DFT results

hexagonal BaO3Ti (P6_3/mmc, #194), uniaxial strain ε = -2% along [1-100] by PET-MAD-S 1.6 (machine-learned potential) (remark: without LO-TO splitting) -> highest Γ-point phonon frequency 788 1/cm [experiment: unstrained BaO3Ti (tetragonal perovskite, P4mm): highest zone-centre phonon = 520 cm⁻¹ (powder, 300 K, Raman spectroscopy)]
CdHgTe2 (Pmn21) by PBEsol+D3 (remark: without LO-TO splitting) -> highest Γ-point phonon frequency 167 1/cm
KLaO6Zr2 (P4/mmm, #123) by PBE (remark: without LO-TO splitting) -> highest Γ-point phonon frequency 730 1/cm
F6PtRb2 (P-3m1, #164) by r2SCAN (remark: without LO-TO splitting) -> highest Γ-point phonon frequency 586 1/cm
ordered SnS1.5Se0.5 (P3m1, #156) by PBE+D3(BJ) (remark: without LO-TO splitting) -> highest Γ-point phonon frequency 336 1/cm
ordered Ga0.75Al0.25N (R-3m, #166) by PBEsol (remark: without LO-TO splitting) -> highest Γ-point phonon frequency 709 1/cm
Cd5HgZn2Se8 (P3m1) by SevenNet-l3i5+D3(BJ) (machine-learned potential) (remark: without LO-TO splitting) -> highest Γ-point phonon frequency 206 1/cm
SrAu2 (P6/mmm), -1.5% biaxial strain in the (0001) plane, other dimensions held by PBE+D3(BJ) (remark: without LO-TO splitting) -> highest Γ-point phonon frequency 142 1/cm
TiTa (Cmmm), -2.4% uniaxial strain along [100], other dimensions held by PET-OMAD-S (machine-learned potential) (remark: without LO-TO splitting) -> highest Γ-point phonon frequency 184 1/cm
Ge7Si5 (P3m1) by SevenNet-l3i5 (machine-learned potential) (remark: without LO-TO splitting) -> highest Γ-point phonon frequency 418 1/cm
cubic AgBiBr6Cs2, uniaxial strain ε = -1.5% along [111] by PBEsol (remark: without LO-TO splitting) -> highest Γ-point phonon frequency 176 1/cm [experiment: AgBiBr6Cs2 (Fm-3m): highest zone-centre phonon = 177 cm⁻¹ (by Raman spectroscopy, on a single crystal)]
SrRu2As2 (I4/mmm) by PET-OMAD-S (machine-learned potential) (remark: without LO-TO splitting) -> highest Γ-point phonon frequency 276 1/cm